Computed values

Formula & Space group & Case & Theory & Remark & Result & experimental value \\
\hline
Sc$_2$GaAl & Fm-3m, cubic & - & MACE-MPA-0 (machine-learned potential) & without LO-TO splitting & highest Γ-point phonon frequency 251 1/cm & - \\
TlAsF6 & R-3 & +1.5% biaxial strain in the (11-20) plane & BEEF-vdW & - & volume per atom 17.6 Å³ per atom & - \\
In$_3$GaSe$_4$ & R3m, rhombohedral & +1.5% biaxial strain in the (0001) plane & r2SCAN+D3(BJ) & - & theoretical VBM–CBM gap 0.50 eV & - \\
WMoO$_6$ & R3m, rhombohedral & +1% uniaxial strain along [0001] & mBEEF & - & strain energy 0.458 meV per atom; σ (uniaxial, tension positive) 1.349 GPa & - \\
WNbSiGe & Pmm2 & - & HSE06 & - & electronic DOS in a window of about ±0.2 eV centered on the Fermi energy 0.462 states/eV per atom & - \\
In$_2$Al$_2$SbAs$_3$ & P-4m2, tetragonal & - & r²SCAN & without LO-TO splitting & highest Γ-point phonon frequency 354 1/cm & - \\
Al$_5$P$_3$Sb$_2$ & R3m, rhombohedral & -4.5% biaxial strain in the (10-10) plane, other dimensions held & HISS+SOC & - & theoretical VBM–CBM gap 0.23 eV & - \\
Sr2CaO3 & P-3m1 & - & SOGGA & - & static dielectric constant κ 18.3 & - \\
W$_3$Ta & R-3m, rhombohedral & - & PBEsol & - & volume per atom 16.1 Å³ per atom & - \\
orthorhombic barium disilicide & Pnma, orthorhombic & -2% uniaxial strain along [010] & LDA & - & theoretical VBM–CBM gap 0.77 eV & unstrained BaSi2 (orthorhombic BaSi2 type, Pnma): band gap = 1.3 eV (300 K, indirect) \\
ZrAgZn$_2$ & F-43m, cubic & - & r²SCAN & - & ρ(300 K) 25.5 micro-ohm cm & - \\
wurtzite-derived Zn$_2$PN$_3$ & - & -1% uniaxial strain along [100] & HSE06 & - & theoretical lowest direct bandgap 4.955 eV & - \\
RuCuNiAl$_3$ & P3m1, trigonal & - & PBEsol & - & electronic DOS in a window of about ±0.2 eV centered on the Fermi energy 0.512 states/eV per atom; arithmetic mean of the Voigt and Reuss shear moduli 51.28 GPa; Young's modulus (Voigt–Reuss–Hill average) 140.0 GPa; elastic modulus C$_{11}$ 302.7 GPa; elastic modulus C$_{12}$ 124.3 GPa; elastic modulus C$_{13}$ 93.32 GPa & - \\
iodine trifluoride & Cmc2$_1$, orthorhombic & at 1 GPa & LDA & - & volume per atom 15.0 Å³ per atom & - \\
CaHfP & P4/nmm, tetragonal & - & PBEsol & - & E$_f$ -0.91 eV per atom & - \\
silver aluminum selenide & P-4m2, tetragonal & +2.4% biaxial strain in the (001) plane, other dimensions held & HSE06 & - & theoretical lowest direct bandgap 1.663 eV & unstrained AgAlSe2 (I-42d): band gap = 2.55 eV \\
boron monosulfide & P-3m1, trigonal & - & evGW0@r2SCAN & - & theoretical lowest direct bandgap 4.905 eV & - \\
Ba$_3$STe$_2$ & I4/mmm, tetragonal & - & HSE06 & doubtful & conduction-band effective mass 0.38 m0 & - \\
V$_2$WMoSi$_4$ & Pmm2, orthorhombic & - & MACE-MPA-0 (machine-learned potential) & without LO-TO splitting & highest Γ-point phonon frequency 306 1/cm & - \\
MgWO4 & Cmcm & - & DD-r2SCANH & - & theoretical VBM–CBM gap 7.73 eV & MgWO4 (wolframite, P2/c): band gap = 4.06 eV (direct, optical absorption) \\
HfZrMoRh & P4mm, tetragonal & - & vdW-DF3-opt1 & - & volume per atom 17.5 Å³ per atom & - \\
alpha-silver aluminate & - & - & LDA & - & volume per atom 10.6 Å³ per atom & AgAlO2 (P63/mmc): volume = 11.09 Å³/atom (diffraction) \\
CaTaO$_3$ & Imma, orthorhombic & - & r2SCAN+rVV10 & - & volume per atom 12.2 Å³ per atom & - \\
YMn2Ga2C & P4/mmm & -3% uniaxial strain along [100], other dimensions held & r²SCAN & - & net magnetic moment μ 0.87 μB per atom & - \\